First-principles data

Within DFT (PBEsol), LiNbIrAl (P-42m) is found to have a polycrystalline P-wave velocity of 5.594 km/s, a transverse sound velocity vt of the polycrystalline aggregate of 3.093 km/s and a Debye characteristic temperature from elastic data of 420.3 K. Al₂BN₂P (#156) was studied in HSE06 hybrid DFT, where its DOS within ~0.4 eV of EF equals 0.096 states/eV per atom. Within r²SCAN+rVV10, R-Nb₂O₅ is found to have a volume per atom of 13.9 Å3/atom. Experiment gives it a volume of 14.64 Å³/atom (diffraction). Within r²SCAN+SOC, intermetallic CrAl (#227) is found to have a maximum site-projected spin moment of 2.970 μB and a maximum magnitude of the site-projected orbital moment of 0.010 μB. intermetallic Fe₃Co₂PtNi₂ (#69) was studied in r2SCAN meta-GGA (remark: doubtful: it relaxed to a cell whose proportions differ from the given one's by over 8%), where its B0 equals 200 GPa. inverse Heusler Fe₂CoSi (#216) (ε_biax = +3% in the (001) plane, all other strains zero) was studied in r2SCAN meta-GGA, where its DOS within ~0.2 eV of EF equals 0.625 states/eV per atom, its ⟨vF⟩ equals 3.828 10⁵ m/s, its spin polarisation of the electronic states near the Fermi level equals -32.12 %, its maximum site-projected spin moment equals 2.864 μB, its local orbital moment on the most magnetic species equals 0.032 μB and its strain energy Es equals 25.10 meV per atom. Within r2SCAN meta-GGA, ScCr2AlO6 (R3) (-0.8% uniaxial strain along [0001]) is found to have a maximum site-projected spin moment of 2.589 μB, a local orbital moment on the most magnetic species of -0.022 μB, a strain energy Es of 0.518 meV per atom and an applied uniaxial stress (σ > 0 for tension) of -2.098 GPa. intermetallic Ta₃W₂Mo (#65) was studied in DFT (PBEsol), where its formation energy from the elements equals -0.13 eV per atom. Within DFT-LDA, C₁₆H₂₂O₈ (#2) (remark: doubtful) is found to have a mh* (harmonic average over directions) of 2.533 mₑ. the magnesium lanthanum tantalum oxide Mg₂LaTaO₆ (#148) (pressurized to 5 GPa) was studied in r2SCAN meta-GGA, where its volume per atom equals 12.5 Å3/atom. Within TM, the yttrium gallium arsenide YGa₆As₇ (#160) is found to have a calculated band gap of 0.55 eV. Within r²SCAN+rVV10, intermetallic LaFe₄Al₈ (#139) (pressurized to 5 GPa) is found to have a DOS within ~0.4 eV of EF of 0.491 states/eV per atom, a spin polarisation of the electronic states near the Fermi level of -41.21 % and a maximum site-projected spin moment of 1.986 μB. Within AM05, intermetallic Ru₃Pd₃Al₅In (#35) is found to have a DOS within ~0.4 eV of EF of 0.254 states/eV per atom. Within GAM, TiSiP (#129) is found to have a volume per atom of 13.3 Å3/atom. Within MS0, HgCd₃Se₂Te₂ (#156) is found to have a volume per atom of 31.8 Å3/atom. Co2Pt2NiAl5 (Amm2) (-1.2% uniaxial strain along [010]) was studied in DFT (PBEsol), where its DOS within ~0.2 eV of EF equals 0.528 states/eV per atom, its spin polarisation of the electronic states near the Fermi level equals -2.33 %, its strain energy Es equals 0.877 meV per atom and its applied uniaxial stress (σ > 0 for tension) equals -1.900 GPa. intermetallic Y₃Co₇Ni₂ (#166) was studied in DFT-LDA, where its DOS within ~0.4 eV of EF equals 1.360 states/eV per atom, its spin polarisation of the electronic states near the Fermi level equals -35.60 % and its maximum site-projected spin moment equals 0.876 μB. Within HSE06 hybrid DFT, intermetallic Zr₃TaCr₈ (#160) is found to have a calculated band gap of 0.00 eV. Ba₂Cu₂NiO₂Se₂ (#139) was studied in SevenNet-l3i5 (machine-learned potential), where its volume per atom equals 18.9 Å3/atom. the cobalt platinum silicide Co₃Pt₂Si₅ (#123) was studied in r²SCAN+rVV10, where its formation energy from the elements equals -0.21 eV per atom. intermetallic IrCo₂Pd₂ (#85) was studied in PBEsol+DMFT, where its maximum long-time d-shell magnetic moment in the paramagnetic phase equals 0.970 μB, its largest instantaneous d-shell moment m_inst equals 1.715 μB and its mass enhancement factor equals 2.158. Within SCAN+rVV10, intermetallic Mg₄RhCu₂Ag (#166) is found to have a calculated band gap of 0.00 eV. Within WC, intermetallic ZnTiGa₂ (#123) (lattice fixed to that of MgTiGa₂) is found to have a B0 of 73 GPa. SiSe (#225) was studied in rev-vdW-DF2, where its B0 equals 62 GPa.